Simulation summary

TiO2 (P3221) was studied in PET-OMAD-S (machine-learned potential), where its lowest zone-centre optic mode frequency (negative when imaginary) equals 32.38 cm⁻¹. Within LDA, PdPtGeSi (Pm) (at 5 GPa) is found to have a N(E$_F$) of 0.251 states/eV per atom. rock-salt TiN (Fm-3m) (+1.5% biaxial strain in the (110) plane) was studied in PET-OMat-S (machine-learned potential), where its lowest zone-centre optic mode frequency (negative when imaginary) equals 450.0 cm⁻¹. Ge$_2$ZrSiO$_6$ (P4/mmm) was studied in LDA, where its conduction-band effective mass equals 0.22 m_0. Within PBE, ordered ScGa$_{0.5}$Al$_{0.5}$ (Cmmm) (+2.4% biaxial strain in the (100) plane, other dimensions held) is found to have a N(E) within ~0.2 eV of E$_F$ of 0.673 states/eV per atom, an average Fermi velocity of 3.121 10⁵ m/s, an elastic strain energy of 10.81 meV per atom and an average of the two in-plane principal stresses (tension taken as positive) of 3.804 GPa. KHg$_4$As$_3$ (P4/mmm) was studied in PET-OMat-S (machine-learned potential) (remark: doubtful: it relaxed to a cell whose proportions differ from the given one's by over 8%), where its lowest zone-centre optic mode frequency (negative when imaginary) equals 16.65 cm⁻¹. MnCo$_2$Cr$_2$O$_8$ (C2/m) was studied in r2SCAN, where its maximum local spin moment equals 2.920 μB. Within optB88-vdW, B2 NiZn is found to have a volume per atom of 12 Å³ per atom. When NiZn (Pm-3m) is measured, the volume is 12.30 Å³/atom (diffraction). CoNiSn$_4$ (P4/mmm) was studied in PBEsol, where its lowest zone-centre optic mode frequency (negative when imaginary) equals 74.92 cm⁻¹. Ir$_3$Al (P$\bar{3}$m1) was studied in LDA (remark: doubtful: it includes the strain energy of another functional's geometry), where its formation enthalpy equals -0.3 eV per atom. Within revPBE, a sheet of InGaSeTe (remark: doubtful) is found to have a VBM depth below vacuum of 5.3 eV. Within PBEsol, Zr$_2$PdPtGeSi (Pmm2) is found to have a formation enthalpy of -1.0 eV per atom. LaTi3Si4 (Pm) (-3.6% biaxial strain in the (010) plane, other dimensions held) was studied in revTPSS, where its N(E) within ~0.2 eV of E$_F$ equals 0.560 states/eV per atom. Within MS2, La$_2$FeVS$_6$ (Fm$\bar{3}$m) is found to have a N(E) within ~0.2 eV of E$_F$ of 0.721 states/eV per atom, a spin polarisation near the Fermi level of 99.25 % and a maximum local spin moment of 1.346 μB. InGa$_5$P$_3$As$_3$ (Cm) (-0.75% biaxial strain in the (001) plane) was studied in PBEsol+D3(BJ), where its conduction-band effective mass equals 0.09 m_0. Zn$_2$ScAl$_3$O$_8$ (R$\bar{3}$m) was studied in PBEsol, where its hole effective mass (harmonic mean over directions) equals 1.311 m_0. Within MACE-MPA-0 (machine-learned potential), Li2VOsO6 (No. 146) is found to have a bulk modulus B of 127 GPa. TiSnSe$_4$ (P2/m) (at 4 GPa) was studied in LDA, where its N(E) within ~0.2 eV of E$_F$ equals 0.295 states/eV per atom. Within TASK, In2Ga2AlN5 (C2221) (+1% uniaxial strain along [010], other dimensions held) is found to have a hole effective mass (harmonic mean over directions) of 0.408 m_0. NaMgAs (P4/nmm) (-1.2% biaxial strain in the (001) plane) was studied in LDA, where its calculated E$_{gap}$ equals 0.8 eV. Within LDA, InBNAs (Pmm2) is found to have a formation enthalpy of -0.3 eV per atom. Ti$_2$VTa$_2$C$_5$ (R$\bar{3}$m) (+3% biaxial strain in the (0001) plane) was studied in PET-OMAD-S (machine-learned potential), where its elastic strain energy equals 27.31 meV per atom and its average of the two in-plane principal stresses (tension taken as positive) equals 14.11 GPa. MoNb (P4/mmm) was studied in r²SCAN+rVV10, where its volume per atom equals 17 Å³ per atom. Within PBEsol, InNiPdSn (P3m1) is found to have a formation enthalpy of 0.0 eV per atom. Within PBEsol, epsilon-Ag3Sn (Pmmn) is found to have a volume per atom of 18 Å³ per atom. Measurements on it find a volume of 18.49 Å³/atom (diffraction). Within PET-OMat-S (machine-learned potential), L12 Pt$_3$Ga (Pm$\bar{3}$m) (-1.5% uniaxial strain along [111]) is found to have an elastic strain energy of 2.544 meV per atom and a uniaxial stress (+ tensile, − compressive) of -3.595 GPa. PbAl$_2$ZrO$_6$ (R32) was studied in PBE, where its mass per unit volume equals 6.891 g/cm3, its average nearest-neighbor distance ⟨d$_{NN}$⟩ equals 1.992 angstrom, its unit-cell parameter a equals 5.349 angstrom, its cell parameter along the c axis equals 13.08 angstrom and its mean Pb-site bond distance (CN = 12) equals 2.707 angstrom. wurtzite magnesium telluride (P6$_3$mc) (+1.6% uniaxial strain along [0001]) was studied in MACE-MPA-0 (machine-learned potential), where its elastic strain energy equals 1.410 meV per atom and its uniaxial stress (+ tensile, − compressive) equals 0.828 GPa. Within PBEsol, Cd$_4$S$_2$SeTe (Cm) (+3% uniaxial strain along [010], other dimensions held) is found to have an elastic strain energy of 5.027 meV per atom and a uniaxial stress (+ tensile, − compressive) of 2.147 GPa. ordered AlAs$_{0.5}$Sb$_{0.5}$ (P3m1) was studied in PET-OMat-S (machine-learned potential), where its volume per atom equals 27 Å³ per atom. sodium niobium oxide (NaNbO$_3$) (R3m) (+0.75% biaxial strain in the (0001) plane) was studied in WC, where its calculated minimum direct band gap equals 3.425 eV. In experiments on unstrained NaNbO3 (Pbcm), the smallest direct gap is 4.45 eV (295 K, spectroscopic ellipsometry). PdNiSn$_2$ (Pmc2$_1$) was studied in PBEsol, where its N(E) within ~0.2 eV of E$_F$ equals 0.305 states/eV per atom.